Simulation summary

- SnGa<sub>4</sub>O<sub>7</sub> (Pc, no. 7): MACE-MPA-0+D3(BJ) (machine-learned potential) lowest optical phonon at the zone centre (negative if imaginary) 48.25 cm⁻¹
- W<sub>2</sub>MoSe<sub>6</sub> (P-6m2, no. 187), (0001) biaxial strain, ε = -1.5%: rev-vdW-DF2 (remark: doubtful) hole mass (harmonic mean over directions) 0.646 m_e
- RuNi<sub>3</sub> (Pm-3m, no. 221): r2SCAN meta-GGA Poisson's ratio (Hill average) 0.322, longitudinal speed of sound in a polycrystal 6.173 km/s, transverse speed of sound in a polycrystal 3.162 km/s, elastic Debye temperature 470.2 K
- ZnInGaSnN<sub>4</sub> (Amm2, no. 38), Cm site ordering, fraction of unlike pairs = 50%: PET-OMat-S (machine-learned potential) formation energy -0.1 eV/atom
- C5H5ClIN (P21/m), -0.75% uniaxial strain along [001]: r²SCAN+D4 hole mass (harmonic mean over directions) 3.423 m_e
- AgAlS2 (P3m1): WC volume 18 Å³/atom; vs experiment: volume 18.14 Å³/atom (diffraction)
- Ag<sub>2</sub>ZnSiO<sub>4</sub> (I-4, no. 82): SevenNet-0 (machine-learned potential) volume 13 Å³/atom; vs experiment: Ag2ZnSiO4 (Pc): volume 12.98 Å³/atom (diffraction)
- HfSnTeS<sub>3</sub>, nanosheet: MACE-MPA-0 (machine-learned potential) (remark: doubtful: differences from other cells or methods may come from unequal k-meshes, smearings or other settings) mean in-plane Young's modulus of the sheet 43.01 N/m
- SrCu<sub>2</sub>SbF<sub>8</sub> (P-1, no. 2): HSE06 hybrid DFT calculated band gap 0.0 eV
- B2 AlFe: r2SCAN meta-GGA (remark: doubtful: it relaxed to a cell whose proportions differ from the given one's by over 8%) density of states within about 0.4 eV of the Fermi level 0.785 states/eV per atom, spin polarisation near the Fermi level -55.18 %, largest spin moment on one atom 2.098 μB; vs experiment: ordered moment 0 μB (for Fe)
- Mg<sub>2</sub>Cd<sub>6</sub>S<sub>7</sub>Se (P3m1, no. 156): r2SCAN meta-GGA formation energy -1.0 eV/atom
- GeSn<sub>6</sub>C (Amm2, no. 38): r2SCAN meta-GGA reflectance at 589 nm 39.42 %, refractive index at 589 nm 3.872, extinction coefficient at 589 nm 1.353, refractive index at 193 nm 0.789, extinction coefficient at 193 nm 2.209
- Ti<sub>4</sub>InO<sub>3</sub> (P6<sub>3</sub>/mmc, no. 194), at the lattice parameters of Ti<sub>4</sub>InN<sub>3</sub>: r2SCAN meta-GGA bulk modulus 190 GPa
- InScN<sub>2</sub> (Pmc2<sub>1</sub>, no. 26): DFT (PBEsol) volume 15 Å³/atom
- MgAg<sub>2</sub>GeSe<sub>4</sub> (Ama2, no. 40): DFT (PBEsol) volume 25 Å³/atom
- HZO (Cmmm, no. 65): HSE06 hybrid DFT lattice constant a 6.830 Å, lattice constant b 6.846 Å, lattice constant c 3.226 Å, density 7.346 g/cm³, mean distance to the nearest neighbour 2.083 Å, shortest distance from O to its first shell of neighbours 2.078 Å
- CoPd3 (P4/nmm): PBEsol+DMFT calculated band gap 0.0 eV
- Ca<sub>2</sub>Co<sub>2</sub>SiN (Immm, no. 71), (010) biaxial strain, ε = -1.5%: r2SCAN meta-GGA lattice constant a 3.675 Å, lattice constant b 6.062 Å, lattice constant c 8.668 Å, density 4.129 g/cm³, mean distance to the nearest neighbour 2.070 Å, shortest distance from Si to its first shell of neighbours 2.239 Å
- TlHF<sub>2</sub> (P6<sub>3</sub>/mmc, no. 194): HSE06 hybrid DFT lattice constant a 4.358 Å, lattice constant c 9.904 Å, density 4.962 g/cm³, mean distance to the nearest neighbour 1.563 Å
- Ga<sub>3</sub>Se<sub>2</sub>S (P3m1, no. 156), external pressure of 2 GPa: PBE0-1/3 calculated band gap 2.9 eV
- In<sub>4</sub>Al<sub>3</sub>Sb<sub>2</sub>As<sub>5</sub> (R3m, no. 160): r2SCAN meta-GGA volume 28 Å³/atom
- MoSnS2Te2 (P-3m1), on the lattice of ZrSnS2Te2: DFT (PBEsol) (remark: doubtful) density of states within about 0.2 eV of the Fermi level 0.581 states/eV per atom
- Ca<sub>6</sub>W<sub>2</sub>N<sub>6</sub>O (R-3, no. 148), external pressure of 9 GPa: mTASK hole mass (harmonic mean over directions) 0.997 m_e, median energy of the optical transitions 6.999 eV
- HfZr<sub>3</sub>N<sub>4</sub> (C2/m, no. 12), -0.75% [100] uniaxial strain: vdW-DF2 density of states within about 0.2 eV of the Fermi level 0.355 states/eV per atom, energy relative to the unstrained cell 0.675 meV/atom, uniaxial stress, positive in tension -2.121 GPa